1. C (carbon) in Fd-3m, No. 227: PBEsol G_VRH 527.5 GPa, isotropic Young's modulus in the Voigt–Reuss–Hill (VRH) scheme 1139 GPa, C11 1071 GPa, C12 141.1 GPa, C44 573.8 GPa; vs experimental value: shear modulus = 530 GPa (diamond), Young's modulus = 1141 GPa (diamond, natural diamond), C11 = 1076 GPa (diamond, 300 K), C12 = 125 GPa (cubic, single crystal), C44 = 578 GPa (diamond, single crystal, 298 K, adiabatic)
2. ordered Hf₀.₇₅Zr₀.₂₅O₂ in Amm2, No. 38: BLYP heat of formation -3.7 eV/atom
3. Cd3SSe2 in P-3m1: LDA heat of formation -0.5 eV/atom
4. CdSnGe₂O₇ in C2, No. 5, under uniaxial strain of +2% in the [100] direction: r2SCAN unit-cell edge length a 7.051 angstrom, unit cell dimension b 8.614 angstrom, lattice constant c 4.832 angstrom, mass density 5.655 g/cm^3, avg. NN distance rNN 1.817 angstrom, shortest O–neighbor distance in the first coordination shell 1.738 angstrom
5. beta-copper pyrophosphate, -1% equibiaxial strain in (100): CHGNet 0.3.0 (machine-learned potential) (remark: not the ground state) total energy per atom referenced to zero strain 0.744 meV per atom, mean in-plane stress σ∥ (positive = tensile) -1.114 GPa
6. Mn₃HgOF₆ in P6₃mc, No. 186: PBE+U heat of formation -2.4 eV/atom
7. Ti₅Pt₅Ge₃Si₂ in R3m, No. 160: LAK (remark: doubtful: it includes the strain energy of another functional's geometry) heat of formation -1.0 eV/atom
8. BaPbZr₂O₆ in Cm, No. 8, -1.5% equibiaxial strain in (100): HSE06@PBE calculated band gap 5.3 eV
9. MoTe₂ (molybdenum ditelluride), 2D sheet, -1.2% in-plane biaxial strain: PBE calculated band gap 1.2 eV
10. Sc₂GaPAs₂ in P-6m2, No. 187: SevenNet-l3i5 (machine-learned potential) lowest Γ-point phonon frequency excluding acoustic modes (imaginary reported as negative) -43.77 cm-1
11. InFe₃O₆ in R3, No. 146, -1.5% equibiaxial strain in (0001): PET-OMat-S (machine-learned potential) total energy per atom referenced to zero strain 5.302 meV per atom, mean in-plane stress σ∥ (positive = tensile) -5.230 GPa
12. KF in Fm-3m, +0.8% biaxial strain in the (001) plane: LDA average volume per atom 17 Å^3/atom; vs experimental value: unstrained KF (Fm-3m): volume = 19.11 Å³/atom (diffraction)
13. Ba₂NbSnO₆ in P4/mmm, No. 123, -0.8% equibiaxial strain in (110): PBE unit-cell edge length a 4.186 angstrom, lattice constant c 8.377 angstrom, mass density 6.587 g/cm^3, avg. NN distance rNN 2.224 angstrom, shortest Ba–neighbor distance in the first coordination shell 2.944 angstrom, largest Ba–ligand distance in the first coordination shell 2.982 angstrom
14. B2 NiTi in Pm-3m, No. 221: r2SCAN heat of formation -0.3 eV/atom; vs experimental value: formation enthalpy = -15.9 kcal/mol, or -0.345 eV/atom (CsCl type, 298 K)
15. ordered Si₀.₅Ge₀.₅ in P6₃/mmc, No. 194: GFN1-xTB (tight binding) mean density of states in a window of roughly ±0.2 eV centred on EF 0.501 states/eV per atom, mean magnitude of the group velocity on the Fermi surface 6.367 10⁵ m/s, E − E(P3m1) 361.3 meV per atom
16. FeAlO₃ in R32, No. 155: r2SCAN (remark: doubtful) conduction-band effective mass 7.07 m0
17. Sn₂Pt₂S₇Se in P3m1, No. 156: PET-OMAD-S+D3(BJ) (machine-learned potential) (remark: doubtful: it relaxed to a cell whose proportions differ from the given one's by over 8%) heat of formation -0.5 eV/atom
18. InSe (indium monoselenide), 2D sheet, uniaxial Δa/a0 = +4% at fixed transverse dimensions, with a the shortest lattice vector: PBEsol conduction band minimum below the vacuum level 4.0 eV
19. CaCdPb in P-62m, No. 189: r2SCAN (remark: doubtful: it includes the strain energy of another functional's geometry) heat of formation -0.5 eV/atom
20. CrNbO₄ (chromium niobate) in I-4m2, No. 119, -0.5% equibiaxial strain in (110): LDA+U net magnetization 0.5 μB per atom
21. cubic perovskite SrNbO₃, under uniaxial strain of +0.8% in the [111] direction: PBEsol unit-cell edge length a 4.022 angstrom, mass density 5.835 g/cm^3, avg. NN distance rNN 2.175 angstrom, shortest O–neighbor distance in the first coordination shell 2.011 angstrom, largest O–ligand distance in the first coordination shell 2.011 angstrom, strain averaged over the two transverse directions -0.283 %; vs experimental value: unstrained SrNbO3 (cubic perovskite, Pm-3m): a = 4.023 Å
22. YScInN₃ in Cmmm, No. 65: PET-OMat-S+D3(BJ) (machine-learned potential) average volume per atom 13 Å^3/atom
23. Ta₂FeNiS₂ in Pm, No. 6: PBE mass density 10.03 g/cm^3, avg. NN distance rNN 2.338 angstrom, unit-cell edge length a 4.962 angstrom, unit cell dimension b 3.537 angstrom, lattice constant c 5.103 angstrom, β angle of the conventional unit cell 91.39 deg
24. HfGa in P-6m2, No. 187: PBEsol average volume per atom 19 Å^3/atom; vs experimental value: HfGa (Pbcm): volume = 18.35 Å³/atom (diffraction)